Simulation summary

## Ru4Zn3NiP4 (P-43m)
PBEsol results
bulk modulus: 194 GPa

## hexagonal LiO (P6_3/mmc), (0001) plane strained biaxially by +0.8%
r2SCAN results
lattice strain perpendicular to the (0001) planes: -0.071 %

## NiO (P3m1)
PBEsol results
frequency of the lowest Γ-point optical mode (negative values denote imaginary frequencies): 35.90 1/cm

## Ge3Si2C (P3m1), (11-20) plane strained biaxially by +0.8%
r²SCAN+SOC results
mean atomic volume: 18 Å³ per atom

## CdCoSnSe4 (I-4)
HSE06 results
remark: not the ground state
mean atomic volume: 28 Å³ per atom

## BaSe (R3m)
PBEsol results
mean atomic volume: 35 Å³ per atom
lab value: BaSe (Fm-3m): volume = 35.94 Å³/atom (diffraction)

## AcAg2BSe3S (P1)
r2SCAN results
mean nearest-neighbour distance of Se: 2.084 Å

## ZnAl3 (I4/mmm)
r2SCAN results
(ρλ)_avg over directions: 5.515 10⁻¹⁶ Ω m²
ρλ perpendicular to the c-axis: 5.420 10⁻¹⁶ Ω m²
ρλ product along [001]: 5.715 10⁻¹⁶ Ω m²
ν_H: 0.331
longitudinal sound velocity v_l (polycrystalline): 5.913 km/s
aggregate shear-wave velocity V_S: 2.974 km/s